First-principles data

C4H8I4Sn (P-421c), at 6 GPa | rVV10 | calculated smallest direct gap 2.539 eV
CO2 (Pnma), at 0.5 GPa | DFT-r2SCAN | calculated smallest direct gap 7.361 eV
InAlTe2 (I-42d) | mBJ+SOC | calculated smallest direct gap 1.810 eV
C10H18Br2N4S2Sn (P-1), +2.4% strain along the [010] axis, no transverse cell relaxation | HSE06+D3(BJ) (remark: doubtful: the cells may differ in a second way, such as a distortion that only some of them made, so their differences needn't come from the stated change) | calculated smallest direct gap 4.624 eV
SnBr2 (P-3m1) | DD-RSH-CAM | calculated smallest direct gap 3.180 eV [experiment: SnBr2 (Pnma): band gap = 3.4 eV]
InAl3B2N6 (P3m1), at 10 GPa | GLLB-SC | calculated smallest direct gap 2.012 eV
RbTlSc2Se4 (P-6m2) | DFT-PBEsol | calculated smallest direct gap 1.594 eV
Cs2PdF3Br (Amm2) | DFT-r2SCAN | calculated smallest direct gap 1.924 eV
orthorhombic Bi2S3, under biaxial strain of +1.5% in the (100) plane | HSE06+D3(BJ) | calculated smallest direct gap 2.085 eV [experiment: Bi2S3 (Pnma): smallest direct gap = 1.7 eV (electrodeposited film)]
W2CrSe4Te2 (P3m1), +1.5% (0001) biaxial strain, out-of-plane dimension fixed | evGW@r2SCAN | calculated smallest direct gap 0.546 eV
Lu3NbO7 (Pnma) | SOGGA11 | calculated smallest direct gap 3.033 eV [experiment: Lu3NbO7 (alloy, Fm-3m): band gap = 3.8 eV (absorption edge in optical transmission)]
InGaAlTe3 (Cm), under biaxial strain of +0.8% in the (001) plane | HSE06+D3 | calculated smallest direct gap 1.886 eV | ΔE vs. the undeformed cell 0.531 meV atom⁻¹ | direction-averaged in-plane stress σip (positive for tension) 0.447 GPa
YCu2BiO2Se2 (Cmm2), at 15 GPa | SCAN0 | calculated smallest direct gap 3.421 eV
Zr2HfS2Se4 (P3m1), +1.5% biaxial strain in the (0001) plane | r2SCAN+rVV10 | calculated smallest direct gap 1.328 eV
RbAlP (C2/m), +1.6% strain along the [010] axis, no transverse cell relaxation | optB88-vdW | calculated smallest direct gap 1.132 eV
NaLiNb2Te4 (P-3m1), with the lattice vectors of NaLiNb2Se4 | DFT-HSE06 | calculated smallest direct gap 1.633 eV